Calculated properties

Compound; Symmetry; System; measured; Functional; Remark; Result
Pd7AlGe2; I4/mmm, no. 139; -; -; r2SCAN+D3(BJ)-ATM; -; density of states within about 0.2 eV of the Fermi energy 0.281 states/eV per atom
Hf3Zr4TaN8; P3m1, no. 156; O(N) center (site 3 of 8), doped with 12.5% oxygen; -; TPSS; -; density of states within about 0.4 eV of the Fermi energy 0.310 states/eV per atom
La5CoAu2; Pbam; (010) surface, 12.4 Å film; -; r²SCAN; -; calculated band gap 0.00 eV
Y2PdGa2; C2/m, no. 12; -; -; r²SCAN; -; cell volume per atom 21.4 Å³ per atom
CaPtSi; P2_13, no. 198; Sn(Si) center, on 1 of 16 sublattice sites; -; r2SCAN+SOC; -; substitution energy 0.92 eV
Rb2K2CdBi2; R-3m, no. 166; Hg(Cd) center, on 1 of 4 sublattice sites; -; PET-MAD-S 1.6 (machine-learned potential); -; substitution energy -0.07 eV
scheelite-type calcium molybdate; -; -; band gap 3.87 eV (powder, optical band gap); SCAN+rVV10; -; "calculated maximum bandgap in the neighbourhood of the Fermi energy 3.771 eV; calculated E_LUMO − E_HOMO 3.771 eV"
CaZnSn; P63mc; (10-10) surface, 12.0 Å film; -; HSE; doubtful: it includes the strain energy of another functional's geometry; surface energy per unit area 1.21 J m-2
Sn4GeSSe9; Cm, no. 8; -; -; HSE06+D3(BJ); -; "calculated minimum direct band gap 1.160 eV; orientationally averaged effective hole mass (harmonic average) 0.392 m_0"
TiPt3Si6; P3m1; -; -; r²SCAN; -; heat of formation -0.49 eV atom⁻¹
zirconium orthosilicate (ZrSiO4); Pmn2_1, no. 31; -; ZrSiO4 (amorphous): band gap 6.0 eV; GGA-PBEsol; -; calculated band gap 2.69 eV
Mg2Pt6B; Fm-3m, no. 225; Ca(Mg) center, on 1 of 8 sublattice sites; -; GGA-PBEsol; -; density of states within about 0.4 eV of the Fermi energy 0.483 states/eV per atom
CaTcF6; Fm-3m, no. 225; V(Ca)[0] center, 32-atom cell, chemical potentials of the pure elements; -; r²SCAN; -; E_f 7.60 eV
ordered Sn0.4Ge0.6Te(0 1 0) surface; Cm, no. 8; t_film = 4.3 Å; -; HISS; -; calculated minimum direct band gap 1.027 eV
Hf2TiNi; P4/mmm; -; -; DFT-LDA; -; "density of states within about 0.2 eV of the Fermi energy 1.062 states/eV per atom; Fermi-surface average of vF 2.783 10⁵ m/s"
Zr3Ni2PdAl3; P-62m, no. 189; -; -; r²SCAN; -; cell volume per atom 16.5 Å³ per atom
CrRhNi2; F222, no. 22; V(Ni)[0] center (site 2 of 2), 32-site supercell; -; PBEsol+DMFT; -; "maximum dynamically screened moment of a d shell in the paramagnetic state 1.897 μB; highest instantaneous on-site magnetic moment of the d electrons 2.795 μB"
MgTi2C; P63/mmc; (11-20) surface, 7.7 Å film; -; GGA-PBEsol; -; work function Φ 3.45 eV
Ba5AgZn4(1 1 0) surface; P4/mmm, no. 123; t_film = 5.7 Å; -; HSE; -; calculated band gap 0.00 eV
Pd2CuIn; I4/mmm; -; -; GGA-PBEsol; -; wavenumber of the lowest-lying optical phonon at the Brillouin zone centre (negative if imaginary) 124.0 1/cm
Y2OS2; P2_1/c, no. 14; P(S) center (5-fold site), on 1 of 16 sublattice sites; -; HSE; -; "calculated maximum bandgap in the neighbourhood of the Fermi energy 1.577 eV; calculated E_LUMO − E_HOMO 1.468 eV; net spin magnetisation per cell 1 μB; highest spin moment of any atom 0.526 μB"
tin(II) sulfide (SnS); Cmc2_1, no. 36; freestanding sheet, 3 layers thick; -; rVV10; -; cleavage energy 0.54 J m-2
CaPt3PdB; P6/mmm, no. 191; Cu(Pd) center, on 1 of 6 sublattice sites; -; r²SCAN; -; density of states within about 0.4 eV of the Fermi energy 0.392 states/eV per atom
ScMn6Ge6; P6/mmm, no. 191; -; a = 5.177, c = 8.084 Å; r²SCAN; -; "length of lattice vector a 5.105 Å; unit-cell edge length c 8.121 Å"
B2 potassium fluoride; -; -; KF (rock-salt, Fm-3m): formation enthalpy -134.46 kcal/mol, or -2.9154 eV/atom; r²SCAN; -; heat of formation -2.89 eV atom⁻¹
Ba2CaMg3; P4/mmm; Sr substituting for Ca, 1 in 4; -; r2SCAN+SOC; -; substitution energy 0.04 eV
Ti2InN MAX phase(10-10) surface; -; t_film = 10.6 Å; -; r²SCAN; -; surface energy per unit area 2.29 J m-2
SnZrBr6; C2/m, no. 12; Sb(Sn) center, on 1 of 4 sublattice sites; -; DFT-LDA; -; "net spin magnetisation per cell 1 μB; highest spin moment of any atom 0.192 μB"
ordered CdS0.5Se0.5(1 0 0) surface; Pmmn, no. 59; t_film = 5.8 Å; -; r2SCAN+D3(BJ)-ATM; -; work function Φ 5.00 eV
SrMg2InGe; I4mm; -; -; PET-OMat-S (machine-learned potential); -; heat of formation -0.39 eV atom⁻¹
Co2AgCu2Al5(0 1 0) surface; Cm, no. 8; t_film = 4.0 Å; -; r²SCAN; -; surface energy per unit area 1.55 J m-2
YHfN2(11-20) surface; R-3m, no. 166; t_film = 8.2 Å; -; r²SCAN; -; work function Φ 2.83 eV